At the GGA-PBE level, SnGeScSb3Te8 [Pm] shows an energy of formation of -0.16 eV per atom.
According to r2SCAN meta-GGA, cinnabar-type HgTe ((0001) in-plane biaxial strain of +2%) has a lowest optical phonon at the zone centre (negative if imaginary) of 22.76 cm⁻¹.
According to DFT-LDA, ordered GaP0.75Sb0.25 [Amm2] has an energy of formation of -0.27 eV per atom.
According to GGA-PBE, WVO4 [Pmn21] ((010) in-plane biaxial strain of -1.5%) has a lattice constant a of 2.796 Å, a lattice constant b of 9.695 Å, a lattice constant c of 4.721 Å, a density of 7.754 g/cm³, a mean distance to the nearest neighbour of 1.934 Å and a shortest distance from V to its first shell of neighbours of 1.899 Å.
According to PET-OMAD-S (machine-learned potential), ordered ZnS0.75Se0.25 [Pm] has an energy of formation of -0.78 eV per atom.
At the MACE-MPA-0 (machine-learned potential) level, Mg2Dy [P63/mmc] shows a volume of 26.4 Å³ per atom.
At the GGA-PBE level, BaAl4Si3 [P4/mmm] (on the lattice of BaMg4Si3) shows a mean distance to the nearest neighbour of 2.757 Å and a mean distance from the Al site to its 11 nearest neighbours of 3.076 Å.
In the lab, BaZrO3 (Pm-3m) shows a highest zone-centre phonon of 520 cm⁻¹ (cubic perovskite, ceramic, IR spectroscopy). According to GGA-PBE, cubic BaZrO3 (remark: without LO-TO splitting) has a top optical phonon of 475 cm⁻¹.
At the GGA-PBE level, GeSi2N4 [Pm] (-2.4% biaxial strain in the (100) plane) shows a lattice constant a of 7.873 Å, a lattice constant b of 2.924 Å, a lattice constant c of 7.653 Å, a density of 3.968 g/cm³, a mean distance to the nearest neighbour of 1.748 Å and a shortest distance from Ge to its first shell of neighbours of 1.813 Å.
According to GGA-PBE, Ti4AlGeC2 [P-6m2] ((0001) in-plane biaxial strain of +1.2%) has a volume of 14.0 Å³ per atom.
According to vdW-DF-C09, MnFe2Pd3Ni6 [Pmm2] ((001) in-plane biaxial strain of +1.6%) has a calculated band gap of 0.00 eV.
According to PET-OMat-S (machine-learned potential), RhPt2Ni [P3m1] has a shear modulus (Hill average) of 52.31 GPa, a Young's modulus (Hill average) of 145.5 GPa, an elastic constant C11 of 354.2 GPa, an elastic constant C12 of 167.5 GPa, an elastic constant C13 of 158.8 GPa and an elastic constant C33 of 320.6 GPa.
According to HSE06@PBE, ordered Mg0.75Zn0.25O [Pm-3m] (under +2.4% shear between [001] and [110]) has a calculated smallest direct gap of 4.781 eV.
According to GGA-PBE, ordered EuHg0.5Cd0.5 [Fm-3m] (in the Eu2HgIn lattice) (remark: doubtful) has a density of states within about 0.2 eV of the Fermi level of 1.347 states/eV per atom and a spin polarisation near the Fermi level of 59.61 %.
According to DFT-LDA, As2FeAlS6 [R3m] has a net moment of 0.24 μB per atom.
At the GGA-PBE level, Ag5CuSn2 [Pm] (remark: doubtful: the k-mesh, or the interpolation on it, may be too coarse) shows a density of states within about 0.2 eV of the Fermi level of 0.275 states/eV per atom.
According to GFN1-xTB (tight binding), ordered Ge0.2Si0.8C [I-4] (uniaxial strain ∥ [110]: -2%) has a hole mass (harmonic mean over directions) of 0.731 m_e, an energy relative to the unstrained cell of 4.243 meV/atom and a uniaxial stress, positive in tension of -5.900 GPa.
According to r2SCAN meta-GGA, ordered Sc0.5In0.5N [P4/mmm] (uniaxial strain ∥ [001]: +3%) has a volume of 12.2 Å³ per atom.
According to GGA-PBEsol, NbSF2 [P4/mmm] has a lattice constant a of 4.052 Å, a lattice constant c of 4.677 Å, a density of 3.525 g/cm³ and a mean distance to the nearest neighbour of 2.104 Å.
At the HSE06@PBE level, a two-dimensional (2D) nanosheet of PbO (+1.5% equibiaxial in-plane strain) shows an ionization potential of 5.75 eV.
At the PBE+D3 level, ordered Si2.5Ge0.5C2 [Cm] (uniaxial strain ∥ [100]: +1%) shows a density of states within about 0.2 eV of the Fermi level of 0.108 states/eV per atom.
When unstrained TiO2 (anatase, I41/amd) is measured, the electron mass is 1 m_e (single crystal). At the GGA-PBEsol level, TiO2 [P3221] (+1.6% uniaxial strain along [1-100]) shows a mean electron mass of 1.15 electron masses.
At the HSE06@PBE level, Mg3GeO4 [Cm] shows a calculated band gap of 2.99 eV.
According to r2SCAN meta-GGA, Ni4MnVO8 [Imm2] has a net moment of 0.29 μB per atom.